Calculated properties

According to r2SCAN meta-GGA, aluminum incorporated on the silicon sublattice (site 1 of 3) in orthorhombic NbTi5Si6 in Immm, no. 71 (substitution level 1/12) has a DOS near E_F (about ±0.4 eV) of 0.538 states/eV per atom.

At the AM05 level, niobium incorporated on the tungsten sublattice (site 3 of 4) in orthorhombic W2TiMoSi4 in Pmm2, no. 25 (substitution level 1/8) shows a DOS near E_F (about ±0.4 eV) of 0.517 states/eV per atom.

At the DFT (PBEsol) level, hafnium incorporated on the molybdenum sublattice (site 4 of 5) in monoclinic TiMo11 in C2/m, no. 12 (substitution level 1/33) shows a ΔE_sub of 0.09 eV.

According to BEEF-vdW, monoclinic Be2ZnSe3(010) in Cc, no. 9 (5.6-Å-thick slab) has a VBM depth below vacuum of 6.11 eV.

At the r2SCAN+D3(BJ) level, Ga substituting for Be in Be2Cl3I in Cm (1 in 12) shows a total spin magnetic moment of the cell of 1 μ_B and a largest atomic spin magnetic moment of 0.321 μ_B.

According to HSE06 hybrid DFT, orthorhombic TlTaSe3 in Pnma, no. 62 has an E_form of -0.74 eV per atom.

At the HSE06 hybrid DFT level, orthorhombic RbI3(010) in Pnma, no. 62 (13.1-Å-thick slab) shows a surface energy of 0.04 J m-2.

At the PBE0 level, barium incorporated on the calcium sublattice in tetragonal CaAl2S4 in I422, no. 97 (substitution level 1/4) shows a calculated largest E_g near the Fermi energy of 5.319 eV and a calculated E_gap (HOMO-LUMO) of 5.319 eV. Experimentally, CaAl2S4 (Fddd) has an optical gap of 4.83 eV (at 13 K, by optical absorption, on a single crystal).